Calculated properties

formula  space group  system  method  remark  result  experiment
Np  Im-3m  -  GGA-PBEsol  -  mass per unit volume 23.32 g/cc; average nearest-neighbor distance 2.799 Å; lattice constant a 3.232 Å; minimum distance from Np to any other atom 2.799 Å  Np (α, Pnma): density = 20.25 g/cm³ (298 K, direct measurement)
Cu$_2$GaAlS$_4$  #82  ε_[110] = -1.5%, uniaxial  r2SCAN meta-GGA  -  m$_e$* 0.23 m0  -
W$_5$MoN$_6$  #156  -1% (0001) biaxial strain  HSE06 hybrid DFT  -  calculated energy band gap 0.00 eV  -
Cs$_3$H$_2$F  #164  -  HSE06 hybrid DFT  -  strong-absorption onset (α = 10 μm⁻¹) 4.145 eV; 589 nm reflectivity 5.893 %; optical constant n at 589 nm 1.641; 589 nm extinction coefficient 0.000; optical constant n at 193 nm 1.745; 193 nm extinction coefficient 0.617  -
Ba$_2$TaGeO$_6$  #123  -  r2SCAN meta-GGA  -  mass per unit volume 7.598 g/cc; average nearest-neighbor distance 2.165 Å; lattice constant a 4.047 Å; lattice parameter c 8.329 Å; avg. NN distance at the Ge site (6 neighbors) 2.081 Å  -
B19 TiPd  Pmma  -1% uniaxial strain along [001]  GGA-PBEsol  -  electronic density of states near the Fermi level (within about 0.2 eV) 1.206 states/eV per atom; average Fermi velocity 2.952 10⁵ m/s; E$_{strained}$ − E$_{unstrained}$ 0.988 meV atom⁻¹; σ (uniaxial, tension positive) -1.842 GPa  -
ZnAu2GeS2Se2  Fmm2  -  GGA-PBEsol  -  atomic volume 22.4 Å3/atom  -
Mn$_2$SiGe  #4  +1.6% (001) biaxial strain  GGA-PBEsol  -  first-shell Ge bond distance (max.) 2.875 Å; strain perpendicular to the (001) plane -0.940 %  -
MoCo2Ti  I4/mmm  at 2.5 GPa  PET-OMat-S (machine-learned potential)  -  atomic volume 12.8 Å3/atom  -
Sc$_2$As$_2$Se$_3$Te$_3$  #6  under an applied pressure of 4 GPa  r2SCAN meta-GGA  -  lattice constant a 6.810 Å; unit-cell edge length b 3.890 Å; lattice parameter c 9.591 Å; mass per unit volume 5.859 g/cc; average nearest-neighbor distance 2.659 Å; avg. NN distance at the As site (6 neighbors) 2.814 Å  -
PtRh$_5$Al$_6$  #65  -  PET-OMat-S (machine-learned potential)  without LO-TO splitting  maximum zone-center phonon frequency (no LO-TO splitting) 382 1/cm  -
UCo4Pb  F-43m  -  PET-OMat-S (machine-learned potential)  -  isotropic shear modulus μ (Hill approximation) 39.08 GPa; Young's modulus (Voigt–Reuss–Hill average) 107.4 GPa; c$_{11}$ 172.5 GPa; c$_{12}$ 126.0 GPa; c$_{44}$ 55.34 GPa; isotropic Poisson ratio (VRH) 0.373  -
NbMoCo  #8  -  r2SCAN meta-GGA  -  lattice constant a 8.075 Å; unit-cell edge length b 7.516 Å; lattice parameter c 6.150 Å; mass per unit volume 9.352 g/cc; average nearest-neighbor distance 2.541 Å; interaxial angle β in the conventional cell 109.4 degrees  -
Ca$_3$In$_3$Sn$_2$VO$_{14}$  #150  -  r2SCAN meta-GGA  doubtful  m$_e$* 1.19 m0  -
Cd$_4$MnPd$_5$  #123  ferromagnetically ordered  HSE06 hybrid DFT  -  E$_f$ -0.60 eV/atom  -
Ba$_2$Ir$_3$O$_8$  #12  -  PET-OMat-S (machine-learned potential)  -  atomic volume 15.6 Å3/atom  -
Co3Pb  Cmcm  -  SOGGA11  -  atomic volume 14.7 Å3/atom  -
MgHg$_2$ZnTe$_4$  #25  ε_[001] = -1%, uniaxial  r2SCAN meta-GGA  -  atomic volume 33.1 Å3/atom  -
FePt$_3$Mg$_2$  #123  -  r2SCAN meta-GGA  -  mass per unit volume 12.66 g/cc; average nearest-neighbor distance 2.686 Å; lattice constant a 3.199 Å; lattice parameter c 8.837 Å; avg. NN distance at the Mg site (14 neighbors) 2.891 Å  -
MnIr$_3$O$_8$  #166  ε_[11$\bar{2}$0] = +2%, uniaxial  MS-B86bl  -  calculated energy band gap 0.00 eV  -
Cs$_4$Au$_2$PBi  #38  -  r2SCAN meta-GGA  -  bulk elastic modulus 16 GPa  -
SrPbO$_3$  #221  -  GGA-PBEsol  -  E$_f$ -1.70 eV/atom  SrPbO3 (Pnma): formation enthalpy = -949.4 kJ/mol (powder, 298.15 K, isoperibol solution calorimetry in 6M HCl)
FeNi$_2$Se$_4$  #12  spin spiral, turn angle 120°  BLYP  -  electronic density of states near the Fermi level (within about 0.4 eV) 0.782 states/eV per atom; largest on-site spin moment 1.085 μ_B  -
La$_3$Mn$_2$O$_7$  #139  -  r2SCAN meta-GGA  -  E$_f$ -3.05 eV/atom  -
W5Co  Cmmm  -0.75% uniaxial strain along [100]  HSE06 hybrid DFT  doubtful  atomic volume 15.2 Å3/atom  -
VTa$_3$C$_3$Si  #160  -  r2SCAN meta-GGA  -  mass per unit volume 11.37 g/cc; average nearest-neighbor distance 2.231 Å; lattice constant a 3.076 Å; lattice parameter c 35.19 Å; avg. NN distance at the V site (6 neighbors) 2.134 Å  -
Sc$_2$Rh$_4$ZnAl  #166  same cell size and shape as Sc$_2$Rh$_4$ZnSn  GGA-PBEsol  -  electronic density of states near the Fermi level (within about 0.2 eV) 0.341 states/eV per atom; isotropic shear modulus μ (Hill approximation) 66.91 GPa; Young's modulus (Voigt–Reuss–Hill average) 173.2 GPa; c$_{11}$ 230.7 GPa; c$_{12}$ 97.40 GPa; c$_{13}$ 92.99 GPa  -
AuSi4Sb2  C2/m  -1% biaxial strain in the (001) plane  r2SCAN meta-GGA  -  lattice constant a 13.70 Å; unit-cell edge length b 3.763 Å; lattice parameter c 6.341 Å; mass per unit volume 6.118 g/cc; average nearest-neighbor distance 2.494 Å; minimum first-shell distance around Sb 2.601 Å  -
CaLa$_2$PbO$_6$  #148  -  HSE06 hybrid DFT  -  atomic volume 15.5 Å3/atom  -
UCo$_2$Ge$_2$  #139  +2.4% (001) biaxial strain  r2SCAN meta-GGA  -  net magnetization 0.83 Bohr magnetons per atom  -
PtPdHgIn  #47  under an applied pressure of 8 GPa  r2SCAN meta-GGA  -  first-shell Pt bond distance (max.) 2.992 Å; volumetric strain -4.652 %  -
SrVF6  R-3m  spins alternating (10-10) planes  GGA-PBEsol  -  atomic volume 12.6 Å3/atom  -